How well do first-principles methods describe C10H9ClO2 (P-1)?

Volume: calculated: r2SCAN+rVV10 9.7 Å³/atom | measured: 10.59 Å³/atom (296 K, diffraction)